Formula  Space group  Case  measured  Method  Remark  Result
Ba2CuAuO4  C2/m  -  -  CAM-B3LYP  -  calculated band gap 5.84 eV
BaO₈P₂Si  C2/m, monoclinic  -3% uniaxial strain along [010], other dimensions held  -  hybrid DFT (HSE06)  -  calculated band gap 7.40 eV
cadmium zirconium oxide Cd₂Zr₃O₈  C2/m, monoclinic  -2.4% uniaxial strain along [001], other dimensions held  -  DFT (LDA)  -  calculated smallest direct gap 3.382 eV
Ga2SbTe2Se2  Cm  -  -  DFT (r2SCAN)  -  energy of formation -0.31 eV per atom
Se  P2₁, monoclinic  -  Se (P21/c): volume = 30.28 Å³/atom (diffraction)  DFT (LDA)  -  volume 24.3 Å³ per atom
CaF₆He₂Hf  Fm-3m, cubic  -  -  LDA (VWN)  -  calculated smallest direct gap 7.609 eV
CdPb₃Se₄Sn₂Te₂  C2, monoclinic  -  -  HSE12s  -  calculated band gap 0.45 eV
GaLi₂Mg₂O₆Tl  C2, monoclinic  -  -  MACE-MPA-0 (machine-learned potential)  without LO-TO splitting  top optical phonon 562 cm⁻¹
Mg-Sc-Zn-Sn compound MgScZnSn  F-43m, cubic  -  -  DFT (r2SCAN)  -  energy of formation -0.25 eV per atom
Y-Zr-Sc-Zn compound Y₄ZrScZn₆  C2/m, monoclinic  -  -  DFT (PBEsol)  -  energy of formation -0.32 eV per atom
antiperovskite HLi₃Te  -  -  -  PBEsol on HSE06 bands + SOC  -  hole mobility at 300 K (mean over directions) 77.77 cm²/(V s)
Cu3PS4  P-43m  -  -  DFT (PBEsol)  -  density of states within about 0.2 eV of the Fermi level 0.166 states/eV per atom; shear modulus (Hill average) 33.93 GPa; Young's modulus (Hill average) 90.83 GPa; elastic constant C11 121.0 GPa; elastic constant C12 80.25 GPa; elastic constant C44 47.77 GPa